Calculated properties

Task: estimate the r²SCAN+U result for Cr2NbO6 [P42/mnm].
Answer: density ρ 5.21 g/cm³ and DOS at E_F 0.212 per eV per atom

Q: What does r2SCAN meta-GGA give for EuIrGa2 [Cmcm]?
A: The V/N is 20.0 A^3/atom.

Q: What does HSE06 hybrid DFT give for paratellurite (TeO2)?
A: The computed direct gap E_g^dir is 4.26 eV.
Experiment gives it a smallest direct gap of 3.79 eV (alpha-TeO2 (paratellurite), powder, diffuse reflectance spectroscopy).

Task: estimate the r²SCAN+D3 result for CaF2·6H2O [C2].
Answer: magnetization M 0.00 μB per atom

Task: estimate the r2SCAN meta-GGA result for BiMn7O12 [Im-3].
Answer: formation energy -1.96 eV per atom

Q: What does HSE06 hybrid DFT give for KTl2PdCl5 [P4/mmm]?
A: The magnetization M is 0.00 μB per atom.

Q: What does r2SCAN meta-GGA give for VCrH3 [Cm]?
A: The V/N is 7.2 A^3/atom.

Task: estimate the r²SCAN+rVV10 result for K3ReH6 [Fm-3m].
Answer: density ρ 3.37 g/cm³, E_compound − E_competing phases 169 meV atom⁻¹ and E_coh per atom 2.62 eV per atom

Q: What does HSE06 hybrid DFT give for Na4SiO4 [P42/nmc]?
A: The computed direct gap E_g^dir is 5.15 eV.

Task: estimate the r²SCAN+rVV10 result for CsPt [P63/mmc].
Answer: V/N 35.6 A^3/atom

Task: estimate the DFT (PBE) result for Mn3Pd2O8 [C2/m].
Answer: magnetization M 0.00 μB per atom

Q: What does r2SCAN meta-GGA give for clinopyroxene NaScGe2O6?
A: The G is 49 GPa and the Young's modulus of elasticity is 122 GPa.

Q: What does r²SCAN+rVV10 give for KNp2Se6 [Immm]?
A: The formation energy is -1.40 eV per atom.

Q: What does r2SCAN meta-GGA give for Cs2TlAsCl6 [Fm-3m]?
A: The magnetization M is 0.00 μB per atom.

Q: What does HSE06+D3 give for Ba3Hf2O7 [I4/mmm]?
A: The computed direct gap E_g^dir is 1.93 eV, the density ρ is 7.51 g/cm³ and the E_compound − E_competing phases is 484 meV atom⁻¹.

Task: estimate the r²SCAN+D4 result for C4O2S4 [P21/c].
Answer: computed direct gap E_g^dir 2.78 eV